Calculated properties

With PET-OMat-S (machine-learned potential), we obtain for Mo₂NiRh [I4/mmm] an elastic constant C44 of 142.7 GPa, a Poisson's ratio (Hill average) of 0.317, a longitudinal speed of sound in a polycrystal of 5.985 km/s, a transverse speed of sound in a polycrystal of 3.098 km/s and an elastic Debye temperature of 428.8 K.

Calculations on BaMn2NAs [I4mm] with SevenNet-0 (machine-learned potential) yield a lowest optical phonon at the zone centre (negative if imaginary) of 76.56 cm⁻¹.

Calculations on CuYZn [C2/m] with PBEsol (remark: without LO-TO splitting) yield a top optical phonon of 201 cm-1.

With HSE06, we obtain for Al₂As₂BSb [Imm2] (constrained to the Ga₂BAs₂Sb lattice) a theoretical smallest direct gap of 2.075 eV.

With r²SCAN+SOC, we obtain for Sr2In3Sn [Cm] a volume of 30.2 Å³/atom.

With HSE06, we obtain for Al₂Cd₃Si₂Sr₂Zn [C2] an energy of formation of -0.27 eV/atom.

Calculations on MgRhRuZr [F4̄3m] with LDA yield a volume of 15.4 Å³/atom.

With PBEsol, we obtain for ordered Mg₀.₅Zn₀.₅O [P4̄m2] (uniaxial strain ∥ [001]: -2%) a volume of 11.8 Å³/atom.

With PBEsol on HSE06 bands + SOC, we obtain for ordered In₀.₇₅Ga₀.₂₅N [I4̄2m] an electron mobility at 300 K (mean over directions) of 3310 cm²/(V s), an electron mobility at 300 K (in the basal plane) of 3384 cm²/(V s), an electron mobility at 300 K (in the strained plane, on average) of 3384 cm²/(V s), a hole mobility at 300 K (mean over directions) of 62.78 cm²/(V s), a hole mobility at 300 K (in the basal plane) of 62.00 cm²/(V s) and a hole mobility at 300 K (in the strained plane, on average) of 62.00 cm²/(V s).

Calculations on strontium hexafluorozirconate [Cmme] with PBEsol yield a volume of 13.6 Å³/atom.

With PET-MAD-S 1.6+D3(BJ) (machine-learned potential), we obtain for Al₂CuNaSe₄ [I4̄] a volume of 23.5 Å³/atom.

Calculations on ordered TiS₁.₇₅Te₀.₂₅ [R3m] with PBEsol yield a density of 3.863 g/cm³, a mean distance to the nearest neighbour of 2.413 Å, a lattice constant a of 6.987 Å, a lattice constant c of 16.58 Å and a mean distance from the Ti site to its first shell of neighbours of 2.405 Å.

Calculations on wurtzite boron monophosphide [P6₃mc] ((101̄0)-plane biaxial strain: +1%) with GFN1-xTB (tight binding) yield a volume of 12.2 Å³/atom. Experiment gives unstrained BP (F-43m) a volume of 11.68 Å³/atom (diffraction).

With PBEsol+DMFT, we obtain for Fe₃PbSi₂ [P6̄m2] a largest lasting moment of a d shell in the paramagnet of 1.345 μB, a largest instantaneous moment of a d shell of 2.085 μB and a mass enhancement of the quasiparticles of 3.340.

With rVV10, we obtain for Br₅Ca₂CdI [Cm] a volume of 32.6 Å³/atom.

Calculations on iron(II) diphosphate [C2/m] with WC yield a theoretical band gap of 0.34 eV.

Calculations on Ta2GeC [R3m] with r2SCAN yield an energy of formation of -0.53 eV/atom.

Calculations on CN₄Sn₂ [Aea2] with PET-OMat-S (machine-learned potential) yield an energy of formation of 0.23 eV/atom.

Calculations on Pt₈Sc [I4/mmm] with SevenNet-0 (machine-learned potential) (remark: without LO-TO splitting) yield a top optical phonon of 186 cm-1.

With HSE06, we obtain for disilver selenide [Cmcm] (constrained to the Ag₂S lattice) (remark: doubtful: it relaxed to a cell whose proportions differ from the given one's by over 8%) a theoretical band gap of 1.58 eV. In the lab, unstrained Ag2Se (P212121) shows a band gap of 0.08 eV (293 K).

With DD-r²SCANH, we obtain for β-Ag₂CdI₄ [I4̄2m] a theoretical smallest direct gap of 3.640 eV.

Calculations on AuSnSrZn₂ [I4mm] with LAK yield a density of states within about 0.2 eV of the Fermi level of 0.328 states/eV per atom.

With HSE06, we obtain for β-PbO [Pbcm] (-1% biaxial strain in the (100) plane) a theoretical band gap of 2.93 eV. Experimentally, unstrained PbO (orthorhombic, Pbcm) has a band gap of 2.7 eV (indirect).

With PET-OMat-S (machine-learned potential), we obtain for HgMg₆S₆Se [R3m] a lowest optical phonon at the zone centre (negative if imaginary) of 23.57 cm⁻¹.

With optB88-vdW, we obtain for Nb2AlC [R-3m] (+1.5% biaxial strain in the (0001) plane) a density of states within about 0.2 eV of the Fermi level of 0.534 states/eV per atom and a mean Fermi velocity of 4.177 10⁵ m/s.

With HSE06, we obtain for delafossite AgAlO2 [R-3m] (+3% shear strain between [0001] and [11-20]) a theoretical smallest direct gap of 4.147 eV.

Calculations on CaNi₂P₄ [I4/mmm] with SevenNet-0 (machine-learned potential) yield an energy of formation of -0.59 eV/atom.

Calculations on Cl₆CsLiTe [P312] (external pressure of 2 GPa) with revPBE0 yield a theoretical band gap of 4.52 eV.

Calculations on LaPt₂TiZn [I4̄m2] with PBEsol yield a volume of 19.3 Å³/atom.

With PET-OMat-S (machine-learned potential), we obtain for strontium nitride bromide [R3m] a lowest optical phonon at the zone centre (negative if imaginary) of 67.96 cm⁻¹, a mean lattice thermal conductivity at 300 K of 2.840 W/(m K), a lattice thermal conductivity across the c axis at 300 K of 3.525 W/(m K), a lattice thermal conductivity along the c axis at 300 K of 1.468 W/(m K) and a mean lattice thermal conductivity at 300 K with a single isotope of each element of 2.858 W/(m K).

Calculations on SrSbH [R3m] with rMGGAC yield a hole mass (harmonic mean over directions) of 0.291 m_e.

With LDA, we obtain for AlAuC₂Nb₄ [P6̄m2] a theoretical band gap of 0.00 eV.